## delafossite CoPdO2 (R-3m)
r2SCAN results
calculated band gap: 0.00 eV
expt.: band gap 0 eV (a metal, no gap)

## YbMg₂Bi₂ (P3̄m1)
HSE06 results
calculated band gap: 0.81 eV
expt.: band gap 0.3 eV (powder, thermal gap from Arrhenius fit of intrinsic resistivity)

## MgZrO3 (R-3)
HSE06 results
calculated band gap: 6.31 eV

## Mn₃Co₄Ge (R3̄m)
r2SCAN results
calculated band gap: 0.00 eV